{"compound": "θ-Fe4Al13", "space_group": "C2/m", "method": "r2SCAN meta-GGA", "formation energy [eV per atom]": -0.22}
{"compound": "klockmannite CuSe", "space_group": "P63/mmc", "method": "r2SCAN meta-GGA", "formation energy [eV per atom]": -0.18, "experiment": "formation enthalpy = -39.5 kJ/mol (298 K)"}
{"compound": "L12 FePd3", "space_group": "Pm-3m", "method": "BEEF-vdW", "formation energy [eV per atom]": -0.11, "experiment": "formation enthalpy = -0.1658 eV/atom (high-temperature direct synthesis calorimetry)"}
{"compound": "monoclinic caesium bismuth telluride (CsBi4Te6)", "space_group": "C2/m", "method": "r²SCAN+D4", "formation energy [eV per atom]": -0.43}
{"compound": "cubic BST 50/50 (BaSrTi2O6)", "space_group": "Fm-3m", "method": "DFT (PBE)", "formation energy [eV per atom]": -3.11}
{"compound": "ZnTe", "space_group": "F-43m", "method": "revTPSS", "formation energy [eV per atom]": -0.35, "experiment": "formation enthalpy = -120 kJ/mol (zincblende (B3), 298 K)"}
{"compound": "hexagonal trisodium antimonide", "method": "DFT-LDA", "formation energy [eV per atom]": -0.46, "experiment": "formation enthalpy = -47.2 kcal/mol (Na3Bi type, 298 K)"}
{"compound": "orthorhombic NaSc(SeO3)2", "space_group": "Pnma", "method": "DFT (PBEsol)", "formation energy [eV per atom]": -1.78}
{"compound": "KEuSiS4", "space_group": "P21", "method": "revPBE+D3", "formation energy [eV per atom]": -1.39}
{"compound": "perovskite barium zirconium trisulfide", "space_group": "Pnma", "method": "r²SCAN+rVV10", "formation energy [eV per atom]": -2.16}
{"compound": "orthorhombic Ag2Nb(S2)(P2S6)", "space_group": "Pnma", "method": "LAK", "formation energy [eV per atom]": -0.54}
{"compound": "santarosaite (copper(II) metaborate)", "method": "DFT (PBEsol)", "formation energy [eV per atom]": -1.96}
{"compound": "cubic NdPt2", "space_group": "Fd-3m", "method": "revPBE", "formation energy [eV per atom]": -1.03, "experiment": "formation enthalpy = -293.8 kJ/mol (powder, direct synthesis calorimetry)"}
{"compound": "tetragonal strontium molybdate(VI)", "method": "r²SCAN0", "formation energy [eV per atom]": -2.72, "experiment": "formation enthalpy = -370 kcal/mol (298 K)"}
{"compound": "tetragonal K2ZnSn2Se6", "space_group": "P4/ncc", "method": "r²SCAN+rVV10", "formation energy [eV per atom]": -0.86}
{"compound": "orthorhombic Cs2Hg3S4", "space_group": "Ibam", "method": "vdW-DF-cx", "formation energy [eV per atom]": -0.65}
{"compound": "CeCu2Si2", "space_group": "I4/mmm", "method": "r²SCAN+D3", "formation energy [eV per atom]": -0.61}
{"compound": "rocksalt uranium(II) oxide", "method": "r²SCAN+U", "formation energy [eV per atom]": -2.41}
{"compound": "hexagonal Hg3AsS4Br", "space_group": "P63mc", "method": "revPBE+D3", "formation energy [eV per atom]": -0.22}
{"compound": "rhombohedral dipotassium magnesium dicarbonate (K2Mg(CO3)2)", "space_group": "R-3m", "method": "revPBE", "formation energy [eV per atom]": -1.77}
{"compound": "rocksalt caesium hydride", "method": "HSE06 hybrid DFT", "formation energy [eV per atom]": -0.18, "experiment": "formation enthalpy = -11.92 kcal/mol (298 K, reaction calorimetry with HCl)"}
{"compound": "monoclinic potassium triborate (KB3O5)", "space_group": "P21/c", "method": "B3LYP", "formation energy [eV per atom]": -2.64, "experiment": "K2B6O10 (phase not stated): formation enthalpy = -1107.4 kcal/mol (polycrystal, 298 K, solution calorimetry)"}
{"compound": "α-silver orthovanadate", "method": "rev-vdW-DF2", "formation energy [eV per atom]": -1.20}
{"compound": "T′-Nd2CuO4", "space_group": "I4/mmm", "method": "r²SCAN+U", "formation energy [eV per atom]": -2.90}